{"compound": "KNi2Se2", "space_group": "I4/mmm", "method": "PBEsol", "volume [Å³/atom]": 19, "measured": "volume = 20.49 Å³/atom (300 K, diffraction)"}
{"compound": "Ru3V", "space_group": "Pm-3m", "method": "optB88-vdW", "density of states within about 0.2 eV of the Fermi level [states/eV per atom]": 1.214, "mean Fermi velocity [10⁵ m/s]": 4.335}
{"compound": "Ba3SSe2", "space_group": "P-3m1", "method": "r2SCAN", "hole mass (harmonic mean over directions) [m_e]": 0.571, "shear modulus (Hill average) [GPa]": 23.82, "Young's modulus (Hill average) [GPa]": 59.81, "elastic constant C11 [GPa]": 70.63, "elastic constant C12 [GPa]": 22.47}
{"compound": "Al3Ga4InSb8", "space_group": "R3m", "method": "PET-OMat-S (machine-learned potential)", "remark": "without LO-TO splitting", "highest zone-center phonon frequency [cm-1]": 314}
{"compound": "Mg2Pb5S4Se3", "space_group": "R3m", "method": "BEEF-vdW", "hole mass (harmonic mean over directions) [m_e]": 0.203}
{"compound": "BiIn2Te", "space_group": "R-3m", "method": "optB86b-vdW", "formation energy [eV/atom]": -0.1}
{"compound": "IrO6RuSr", "space_group": "P312", "method": "r2SCAN", "remark": "doubtful", "lowest optical phonon at the zone centre (negative if imaginary) [cm⁻¹]": 118.6}
{"compound": "Mn2GeTe4", "space_group": "I-42m", "method": "TASK", "hole mass (harmonic mean over directions) [m_e]": 0.648, "largest spin moment on one atom [μB]": 4.269}
{"compound": "tantalum diselenide", "space_group": "R-3m", "method": "rVV10", "volume [Å³/atom]": 23, "measured": "TaSe2 (P63/mmc): volume = 21.75 Å³/atom (diffraction)"}
{"compound": "Mo3Rh5", "space_group": "Amm2", "method": "r2SCAN", "remark": "doubtful: the average over energy may be far from the value at the Fermi level itself, and can even change the other way", "density of states within about 0.2 eV of the Fermi level [states/eV per atom]": 0.794}
{"compound": "Ta8In", "space_group": "I4/mmm", "system": "on the lattice of Ta8Al", "method": "r2SCAN", "density of states within about 0.2 eV of the Fermi level [states/eV per atom]": 0.898}
{"compound": "Al4As2NP", "space_group": "P3m1", "method": "r2SCAN", "remark": "doubtful: the gap is so narrow that the bands may be inverted", "hole mass (harmonic mean over directions) [m_e]": 0.351}
{"compound": "HfS2Se2V", "space_group": "C2/m", "method": "TM", "calculated band gap [eV]": 0.0}
{"compound": "CoGa2Se4", "space_group": "I-42m", "system": "(001) biaxial strain, ε = -0.75%", "method": "HSE06", "lattice constant a [Å]": 5.425, "lattice constant c [Å]": 11.44, "density [g/cm³]": 5.073, "mean distance to the nearest neighbour [Å]": 2.428, "shortest distance from Se to its first shell of neighbours [Å]": 2.425, "longest distance from Se to its first shell of neighbours [Å]": 2.446}
{"compound": "BaB2TiO6", "space_group": "R-3", "system": "on the lattice of BaB2HfO6", "method": "r²SCANh", "calculated band gap [eV]": 3.5}
{"compound": "AlCaGaS4", "space_group": "Cmcm", "method": "HSE06", "calculated band gap [eV]": 2.8}